{"formula": "CS2", "sg": "Ima2", "xc": "PBEsol", "formation energy [eV/atom]": 0.6}
{"formula": "HfZrO4", "sg": "P-4m2", "case": "at 9 GPa", "xc": "PET-OMat-S (machine-learned potential)", "lowest optical phonon at the zone centre (negative if imaginary) [cm⁻¹]": 117.3}
{"formula": "3R-MoSe2", "sg": "R3m", "xc": "GW (G0W0@PBE)", "computed band gap [eV]": 1.2, "observed": "MoSe2 (R3m): optical gap = 1.54 eV (nanostructure, 1 layer, photoluminescence)"}
{"formula": "HfGeSi2O8", "sg": "P2/m", "xc": "PBE", "density [g/cm³]": 6.282, "mean distance to the nearest neighbour [Å]": 1.844, "lattice constant a [Å]": 4.453, "lattice constant b [Å]": 2.887, "lattice constant c [Å]": 8.950, "β of the conventional cell [°]": 90.89}
{"formula": "layered LiCoO2", "case": "(11-20) in-plane biaxial strain of -0.5%", "xc": "BLYP", "lowest optical phonon at the zone centre (negative if imaginary) [cm⁻¹]": 201.6}
{"formula": "Ti2CN", "sg": "Pmm2", "case": "(100) in-plane biaxial strain of +1.2%", "xc": "PBE", "longest distance from N to its first shell of neighbours [Å]": 2.200, "strain normal to the (100) plane [%]": -0.420}
{"formula": "FeNiS4", "sg": "P2/m", "case": "uniaxial [100] strain of +1%", "xc": "PBE", "density of states within about 0.2 eV of the Fermi level [states/eV per atom]": 0.547}
{"formula": "Cd2ZnS3", "sg": "Imm2", "case": "under an applied pressure of 6 GPa", "xc": "r²SCAN+D4", "remark": "without LO-TO splitting", "highest zone-center phonon frequency [cm-1]": 359}
{"formula": "Sn3SiO8", "sg": "R-3", "xc": "PBEsol", "static dielectric constant": 27}
{"formula": "epsilon-Ti2N", "xc": "PBE", "lattice constant a [Å]": 4.955, "lattice constant c [Å]": 3.035, "density [g/cm³]": 4.892, "mean distance to the nearest neighbour [Å]": 2.080, "shortest distance from Ti to its first shell of neighbours [Å]": 2.080, "longest distance from Ti to its first shell of neighbours [Å]": 2.080, "observed": "a = 4.94, c = 3.03 Å (ε, tetragonal), density = 4.91 g/cm³ (X-ray density)"}
{"formula": "cubic BaTiO3", "sg": "Pm-3m", "xc": "PBEsol", "shear modulus (Hill average) [GPa]": 116.8, "Young's modulus (Hill average) [GPa]": 287.9, "elastic constant C11 [GPa]": 315.7, "elastic constant C12 [GPa]": 110.8, "elastic constant C44 [GPa]": 127.5, "observed": "Young's modulus = 120 GPa (cubic, ceramic, above Tc), C11 = 214 GPa (cubic), C12 = 140 GPa (cubic), C44 = 108 GPa (cubic, single crystal, paraelectric phase); BaTiO3 (tetragonal, P4mm): shear modulus = 67 GPa (polycrystal, 293 K, isotropic average from single-crystal data)"}
{"formula": "tetragonal rutile VO2", "case": "uniaxial [100] strain of +2%", "xc": "LDA", "density of states within about 0.2 eV of the Fermi level [states/eV per atom]": 0.685, "spin polarisation near the Fermi level [%]": 41.93, "largest spin moment on one atom [μB]": 0.814}
{"formula": "NdAlGe", "sg": "I41md", "case": "(001) in-plane biaxial strain of +2.4%", "xc": "LDA", "strain normal to the (001) plane [%]": -1.775}
{"formula": "GeO2", "sg": "Pa-3", "case": "under an applied pressure of 6 GPa", "xc": "rigid-ion Morse (force field)", "remark": "without LO-TO splitting", "highest zone-center phonon frequency [cm-1]": 935, "observed": "GeO2 (rutile, P42/mnm) at ambient pressure: highest zone-centre phonon = 870 cm⁻¹ (single crystal, B2g, Raman)"}
{"formula": "ZrWS4", "sg": "P-6m2", "xc": "PBE+D3(BJ)", "density [g/cm³]": 5.769, "mean distance to the nearest neighbour [Å]": 2.485, "lattice constant a [Å]": 3.332, "lattice constant c [Å]": 12.07, "mean distance from the W site to its 6 nearest neighbours [Å]": 2.447}
{"formula": "Pb2TiSnO6", "sg": "Amm2", "case": "shear strain of +2.4% between the [010] and [001] directions", "xc": "TPSS", "remark": "doubtful: the cells may differ in a second way, such as a distortion that only some of them made, so their differences needn't come from the stated change", "hole mass (harmonic mean over directions) [m_e]": 0.770}